Formula; Symmetry; Case; measured; Functional; Remark; Result
WSTe; R3m, no. 160; -; -; DFT-PBE; -; calculated bandgap 0.51 eV
Na5Cl3Br2; C2/m, no. 12; (100) facet, 9.1 Å thin film; -; DFT-PBE; -; E_vac − E_VBM 6.41 eV
CoPdTe4; P2/m, no. 10; biaxially strained by -1.6% in the (001) plane ({10-10} in parent hexagonal indices); -; DFT (LDA); -; "lattice constant a 5.056 Å; b-axis lattice constant 3.775 Å; cell parameter along the c axis 6.864 Å"
MgO; -; antimony dopant on a magnesium site (Sb(Mg)), sublattice concentration 1/16; undoped MgO (Fm-3m): band gap = 7.7 eV (approximate); DFT-HSE06; -; "calculated widest gap in the density of states around E_F 3.689 eV; calculated gap between the highest occupied and lowest unoccupied levels 0.000 eV; net magnetic moment of the simulation cell (spin only) 1 Bohr magnetons; largest single-site spin moment (m_max) 0.254 Bohr magnetons"
sinoite (Si2N2O); -; (110) facet, 18.7 Å thin film; -; DFT (LDA); -; E_vac − E_VBM 6.96 eV
SrSO3; P2_1/m, no. 11; (010) facet, 15.7 Å thin film; -; vdW-DF2; -; E_vac − E_VBM 6.30 eV
CoFe2O4; Fd-3m; -; -; DFT-PBE; -; "density of states N(E) averaged over approximately E_F ± 0.4 eV 0.750 states/eV per atom; spin polarization around the Fermi energy -94.76 %; largest single-site spin moment (m_max) 2.289 Bohr magnetons"
thortveitite-type Zn2V2O7; -; (110) facet, 5.0 Å thin film; -; DFT-PBEsol; -; E_vac − E_VBM 7.66 eV
LuBa2Cu3O6; P4/mmm, no. 123; (101) facet, 7.2 Å thin film; -; DFT-r2SCAN; -; surface formation energy 1.00 J m⁻²
hexagonal H2CdO2; -; 2D sheet, 3-layer; H2CdO2 (P-3m1): band gap = 4.45 eV (nanostructure, 40 nm, optical absorption); HSE06@PBE; -; calculated bandgap 3.52 eV
MgCdZn6O8; Cm, no. 8; aluminum dopant on a zinc site (Al(Zn)) (site 4 of 4), 16.7% Al-doped; -; DFT (LDA); -; "calculated widest gap in the density of states around E_F 0.860 eV; calculated gap between the highest occupied and lowest unoccupied levels 0.000 eV"
face-centered cubic Co; -; (111) facet, 10.2 Å thin film; Co (Fm-3m): mean surface energy = 1.95 J/m² (solid at melting point); DFT (LDA); doubtful: it includes the strain energy of another functional's geometry; surface formation energy 2.67 J m⁻²
WMoSe2Te2; P3m1; neutral W-on-Te antisite (next to 3 Mo), 24-atom cell, from the pure elements; -; RPBE; doubtful: it includes the strain energy of another functional's geometry; formation energy E_f 4.64 eV
ZnO; -; (10-10) facet, 8.5 Å thin film; -; PET-MAD-S 1.6 (machine-learned potential); -; surface formation energy 1.09 J m⁻²
Hf2Zr3SiCN3; Imm2, no. 44; -; -; PET-MAD-S 1.6 (machine-learned potential); -; Debye temperature from elastic wave velocities 527.2 K
WB4; Immm, no. 71; silicon dopant on a boron site (Si(B)), doped at 1 in 32, biaxially strained by +1.5% in the (001) plane; -; r²SCAN+SOC; -; density of states N(E) averaged over approximately E_F ± 0.4 eV 0.109 states/eV per atom
In4AlN5; C2/m; (110) surface, 12.1 Å film; -; PET-OMat-S (machine-learned potential); -; surface formation energy 1.50 J m⁻²
Ca2AuN; P2_1/m, no. 11; neutral vacant calcium site (Vac(Ca)) (15-fold site), relative to the pure elements, supercell of 32 atoms; -; DFT-r2SCAN; doubtful: it includes the strain energy of another functional's geometry; formation energy E_f 4.45 eV
InGaAs2; P3m1, no. 156; (11-20) facet, 6.2 Å thin film; Ga0.5In0.5As (alloy): band gap = 0.8 eV (polycrystal, 100 K, direct, n = 5e16 to 2.5e18 cm-3, photoconductivity); DFT-PBEsol; -; calculated bandgap 0.80 eV
MgZnO2; R3m, no. 160; -; Mg0.5Zn0.5O (alloy): band gap = 4.5 eV (film, metastable solid solution); PBE0@PBE; -; calculated bandgap 4.09 eV
Ti2IrPtSi4; Pm, no. 6; magnesium dopant on a titanium site (Mg(Ti)) (site 2 of 2), sublattice concentration 1/8; -; DFT-PBEsol; -; "lattice constant a 4.628 Å; b-axis lattice constant 3.845 Å; cell parameter along the c axis 6.451 Å; doped-site bond distance d_avg, averaged over the 7 nearest neighbours 2.637 Å; relative variation of the volume per atom 1.140 %"
BaSrF4; R-3m, no. 166; (11-20) facet, 8.6 Å thin film; -; revTPSS; -; EA 0.72 eV
Sc2AlN3; P-3m1, no. 164; carbon dopant on a nitrogen site (C(N)) (next to 3 Al and 3 Sc), sublattice concentration 1/12; -; DFT-PBE; doubtful: it includes the strain energy of another functional's geometry; substitution energy 3.77 eV
WMoS3Se; P3m1, no. 156; -; -; PBE0@PBE; -; "calculated widest gap in the density of states around E_F 2.060 eV; calculated gap between the highest occupied and lowest unoccupied levels 2.060 eV"